First-principles data

[TASK] C₈H₆Br₄ (space group P-1), under 4 GPa pressure: theoretical lowest direct bandgap = 3.666 eV
[r2SCAN meta-GGA] Cr₈N (space group P4₂/mnm): elastic tensor component C33 = 504.2 GPa, elastic tensor component C44 = 118.0 GPa, Poisson's ratio (Voigt–Reuss–Hill average) = 0.303, speed of sound (longitudinal, polycrystalline) = 7.825 km/s, polycrystalline transverse sound velocity = 4.159 km/s, θ_D from elastic constants = 625.8 K
[GGA-PBEsol] In₆N₄PAs (space group P3m1): formation energy from the elements = 0.08 eV/atom
[r2SCAN meta-GGA] TaCo5 (space group C2/m): crystal density = 11.20 g/cm^3, mean distance to the closest neighbouring atom = 2.448 angstrom, length of lattice vector a = 8.039 angstrom, lattice constant b = 3.617 angstrom, c-axis length = 5.103 angstrom, β (conventional cell) = 108.1 degrees
[EAM (force field)] ZrAu₆Al (space group P4/mmm) (remark: doubtful: it relaxed to a cell whose proportions differ from the given one's by over 8%; without LO-TO splitting): highest phonon wavenumber at q = 0 (without LO–TO splitting) = 198 cm^-1
[DFT-LDA] V₂Sn₃Se₁₀ (space group P-3m1), under 8 GPa pressure: magnetization M = 0.14 μB/atom
[vdW-DF-cx] Pt₃CuAl₄ (space group Pmmm) (remark: doubtful: it includes the strain energy of another functional's geometry): formation energy from the elements = -0.77 eV/atom
[MACE-MPA-0 (machine-learned potential)] HfPt6Ag (space group Cmmm), Cmmm order: isotropic shear modulus μ (Hill approximation) = 73.91 GPa, Young's modulus E in the Hill approximation = 197.7 GPa, ω_max(Γ) of the simulation cell = 176.7 cm^-1, energy relative to the P4/mmm ordering = 15.83 meV atom⁻¹, Poisson's ratio (Voigt–Reuss–Hill average) = 0.338, speed of sound (longitudinal, polycrystalline) = 4.028 km/s
[DFT-LDA] K₂SnBr₆ (potassium hexabromostannate) (space group Fm-3m), same cell size and shape as K₂SnCl₆: theoretical energy gap = 0.46 eV
[DFT-LDA] Li₂TaO₃ (space group C2/m), chemically ordered, Immm (remark: doubtful: it includes the strain energy of another functional's geometry): energy relative to the C2/m ordering = -29.69 meV atom⁻¹
[GGA-PBEsol] cubic BaNbO₃, (110)-plane biaxial strain: -1%: V/N = 13.3 Å3/atom [experiment: unstrained BaNbO3 (Pm-3m): volume = 13.18 Å³/atom (diffraction)]
[LAK] Ti₂TaFe (space group P4/mmm): theoretical energy gap = 0.00 eV
[r2SCAN meta-GGA] YNi₂TaO₆ (space group R3), same cell size and shape as ScNi₂TaO₆: theoretical lowest direct bandgap = 2.537 eV
[SOGGA11] AgFeI₄ (space group C2) (remark: doubtful: it includes the strain energy of another functional's geometry): formation energy from the elements = -0.02 eV/atom
[r2SCAN meta-GGA] ZnGa₂Se₄ (zinc gallium selenide) (space group Fd-3m), -4.5% axial strain in the [110] direction: strain energy = 12.81 meV atom⁻¹, uniaxial stress σ (positive in tension) = -4.335 GPa
[G0W0+BSE] Rb₂MgIBr₃ (space group Immm): refractive index n at 589 nm with electron-hole interaction = 1.770